{"formula": "α-Sn", "sg": "Fd-3m", "xc": "GFN1-xTB (tight binding)", "cell volume per atom [Å^3/atom]": 34, "observed": "volume = 34.19 Å³/atom (diffraction)"}